Simulation summary

Crystal & Symmetry & Case & Method & Remark & Result & experiment \\
\hline
hexagonal niobium diboride & - & - & DFT (PBEsol) & - & Debye temperature (elastic) 891.6 K & Debye temperature = 617 K (calorimetric, low-temperature heat capacity) \\
LiBaSb & P6_3/mmc & - & GW (G0W0@PBE) & - & theoretical energy gap 1.1 eV & - \\
CuAu-ordered Ga2PAs & P-4m2 & -3% biaxial strain in the (001) plane & HSE06 hybrid DFT & - & theoretical energy gap 1.5 eV & unstrained Ga2PAs (alloy, F-43m): band gap = 2.0 eV (300 K) \\
MoW2 & P-3m1 & - & LDA+SOC & - & electronic DOS in a window of about ±0.2 eV centered on the Fermi energy 0.506 states/eV per atom; average band velocity magnitude at EF 7.580 10⁵ m/s & - \\
O3-NaRhO2 & - & -4.5% biaxial strain in the (0001) plane & WC & - & atomic volume 10 Å^3/atom & unstrained NaRhO2 (R-3m): volume = 10.75 Å³/atom (diffraction) \\
Tl2CdCl4 & I4/mmm & on the lattice of Cs2CdCl4 & WC & - & me* 0.45 m₀ & - \\
hcp rhenium & P6_3/mmc & at 7.5 GPa & DFT (PBEsol) & - & ρλ figure of merit for c-axis transport 4.433 10⁻¹⁶ Ω m² & - \\
delafossite silver indium oxide & - & - & DFT (PBE) & doubtful: the gap is so narrow that the bands may be inverted & harmonic mean of the directional hole effective masses 0.970 m₀ & - \\